DFT results

Within r²SCAN, the (201) face of LaPt₂Si₂ (P4/nmm, no. 129) is found to have a surface energy of 1.4 J/m2. Within HSE06 (on a learned potential's structures, which DFT didn't relax again where its forces were small, with any size correction from that potential's own relaxations, and in HSE06's lattice), AlVO₃ (R3̄, no. 148) (remark: here with no correction for the supercell's size) is found to have a migration barrier for interstitial Cu along the easiest path, by HSE06 of 1.681 eV. Ca3BeON2 (P4/mmm) was studied in HSE, where its net moment equals 0.0 μB/atom. UNi₆Ge₄ (P6̄m2, no. 187) was studied in r²SCAN, where its volume equals 14 Å³/atom. The (001) face of CePd₅As (P4/mmm, no. 123) was studied in r²SCAN, where its surface energy equals 0.9 J/m2. Within r²SCAN, the (001) face of Rh₂Pt (Pnma, no. 62) is found to have a work function of 4.8 eV. Within r²SCAN, the (211) face of NiGaAlO₄ (Imma, no. 74) (remark: may be polar) is found to have a surface energy of 1.8 J/m2. strontium orthoplumbate (Pbam, no. 55) was studied in r²SCAN, where its bulk modulus equals 104 GPa. Sr₂AuP (R3̄m, no. 166) was studied in r2SCAN+rVV10, where its volume equals 31 Å³/atom. As measured, Ge (Fd-3m) has a volume of 22.64 Å³/atom (298 K, diffraction). Within HSEsol, diamond-cubic germanium is found to have a volume of 22 Å³/atom. Within r²SCAN, monoclinic rubidium tantalate is found to have a shear modulus of 29 GPa and a Young's modulus of 78 GPa. Within r²SCAN, Hg₁₆Cd₁₅ReO₁₆Se₁₆ (P1, no. 1) (remark: the magnetic order is undecided) is found to have a largest atomic moment of 0.95 μB, a magnetisation of 0.02 T, a size of the spin polarisation at Fermi level of 10 % and a lead of parallel spins over the best other order of 0.0 meV per magnetic atom.